Crystal & Space group & Case & experiment & Theory & Result \\
\hline
Au$_{2}$F$_{8}$Pb & No. 89 & - & - & HSE & calculated band gap E$_{g}$ 3.9 eV \\
Ba$_{5}$Mo$_{2}$O$_{15}$Tc$_{2}$ & No. 164 & - & - & r2SCAN+U & energy relative to competing phases 11 meV per atom \\
F$_{6}$FeLiNi & No. 102 & - & - & GGA-PBE & average volume per atom 11 Å³ per atom \\
ClCuHO & No. 14 & - & volume = 12.85 Å³/atom (diffraction) & r²SCAN & average volume per atom 13 Å³ per atom \\
CuGe$_{2}$P$_{3}$ & No. 44 & - & - & r²SCAN & average volume per atom 19 Å³ per atom \\
LiLuO2 & Pnma & - & - & r²SCAN & magnetic moment 0.0 μB per atom \\
PaTc$_{2}$U & No. 225 & - & - & r²SCAN & average volume per atom 20 Å³ per atom \\
Bi$_{4}$GeTe$_{7}$ & No. 164 & - & - & optB86b-vdW & average volume per atom 33 Å³ per atom \\
brownmillerite-type Co$_{2}$O$_{5}$Sr$_{2}$ & No. 46 & - & - & r2SCAN+U & volumetric mass density 5.24 g cm⁻³; energy relative to competing phases 28 meV per atom \\
CsMnP & No. 129 & - & - & r²SCAN & calculated minimum direct band gap 1.06 eV \\
ThPtSi & P63/mmc & - & - & r²SCAN & volumetric mass density 11.81 g cm⁻³; energy relative to competing phases 15 meV per atom; atomization energy per atom 6.68 eV/atom; density of states at the Fermi energy 0.65 per eV per atom \\
beta-manganese monoselenide & - & - & MnSe (F-43m): band gap = 3.4 eV (film) & HSE & calculated band gap E$_{g}$ 3.3 eV \\
O$_{5}$Rb$_{4}$Tl$_{4}$Zn & No. 82 & - & - & HSE06 under pressure (with r2SCAN+rVV10's cells and pressures) & HSE06 volume deformation potential of the minimum direct band gap 3.23 eV \\
Ba$_{4}$BiSrTl$_{2}$ & No. 140 & - & - & GGA-PBEsol & E$_{form}$ -0.6 eV/atom \\
B$_{4}$CrNb & No. 191 & - & - & r²SCAN & shear modulus G 209 GPa; Young's modulus of elasticity 491 GPa \\
Na2LuBiS4 & R-3m & - & - & r2SCAN+rVV10 & magnetic moment 0.0 μB per atom \\
CsHfF5 & P4/m & - & - & HSE & calculated minimum direct band gap 8.74 eV \\
Li4SiO4 & P-421c & - & - & HSE & magnetic moment 0.0 μB per atom \\
LaSbY & No. 139 & non-spin-polarized & - & r²SCAN & volumetric mass density 6.17 g cm⁻³; atomization energy per atom 4.54 eV/atom; density of states at the Fermi energy 1.39 per eV per atom \\
Fe$_{2}$GdSi$_{2}$ & No. 139 & - & - & r²SCAN & magnetic moment 2.4 μB per atom \\
C$_{2}$GdRh & No. 38 & - & - & r²SCAN & average volume per atom 14 Å³ per atom \\
Fe$_{2}$Mn$_{2}$O$_{9}$Sr$_{4}$ & No. 107 & - & - & r²SCAN & largest atom-resolved magnetic moment 3.52 μ_B; saturation magnetisation μ_0M_s 0.31 T; magnitude of the spin polarisation of the Fermi-level density of states 98 %; energy of the lowest non-ferromagnetic order relative to the ferromagnetic state -80 meV per magnetic atom \\
LiBiO2 & Cc & - & - & r2SCAN+rVV10 & magnetic moment 0.0 μB per atom \\
RbReO4 & I41/a & - & - & G0W0@r2SCAN & calculated E$_{g}$,dir − E$_{g}$ (G0W0, no excitonic effects) 0.00 eV \\